Computed values

We ran HSE06 on Mg3TiO2(BO3)2 (Pmc2_1, no. 26) and found that its calculated energy gap is 4.1 eV.

We ran HSE06 on Ti2VO5 (C2/c) and found that its calculated energy gap is 1.3 eV.

When C6H4SBr2 (P2_1/c, no. 14) is calculated with HSE06, the calculated energy gap is 3.4 eV.

We ran an optimally tuned hybrid with spin-orbit coupling on Cu2SiS3 (Cmc2_1, no. 36) and found that its calculated energy gap is 2.6 eV. Experimentally, Cu2SiS3 (Cc) has a band gap of 2.56 eV (powder).